Calculated properties

Ta3Ga2 intermetallic in P4/mbm was studied in r2SCAN+rVV10, where its V/N equals 16.3 Å³ per atom.

Within r2SCAN, Be1 C4 Cd1 N4 S4 in C2 is found to have a V/N of 29.2 Å³ per atom.

NaCa2MgPd2Cd4 in P4/mbm was studied in r2SCAN, where its V/N equals 22.5 Å³ per atom.

the sodium tin antimonide Na4SnSb3 in Amm2 was studied in r2SCAN+rVV10, where its V/N equals 25.8 Å³ per atom.

Within HSE06, Na1 S2 Sb1 in Pc is found to have a V/N of 25.2 Å³ per atom. As measured, Na1 S2 Sb1 (P-1) has a volume of 23.95 Å³/atom (diffraction).

Within r2SCAN+rVV10, Cl1 Sc1 Te1 in C2/m is found to have a V/N of 28.5 Å³ per atom.

Within r2SCAN+rVV10, the hafnium selenide Hf2Se in P6_3/mmc is found to have a V/N of 20.6 Å³ per atom.

Within r2SCAN, the beryllium gold scandium selenide BeAuScSe3 in P-3m1 is found to have a V/N of 22.6 Å³ per atom.

Within PBEsol, P3 Te2 Zr4 in R-3m is found to have a V/N of 21.5 Å³ per atom.

Cd2AuNbF6 in P-31m was studied in vdW-DF3-opt2, where its V/N equals 15.6 Å³ per atom.

Within r2SCAN, the scandium rhenium carbide ScReC2 in R-3m is found to have a V/N of 10.8 Å³ per atom.

LiYAl6 intermetallic in Fm-3m was studied in r2SCAN, where its V/N equals 18.0 Å³ per atom.

Within r2SCAN, HfTi2Sb in Cmcm is found to have a V/N of 18.7 Å³ per atom.

Within PBEsol, the hafnium copper silicide HfCu2Si2 in I4/mmm is found to have a V/N of 13.9 Å³ per atom.

Within r2SCAN, the vanadium chromium silicide VCrSi4 in F222 is found to have a V/N of 12.1 Å³ per atom.

Within r2SCAN+D4, beta-As2Te3 in R-3m is found to have a V/N of 28.5 Å³ per atom. As measured, As2Te3 (C2/m) has a volume of 28.25 Å³/atom (diffraction).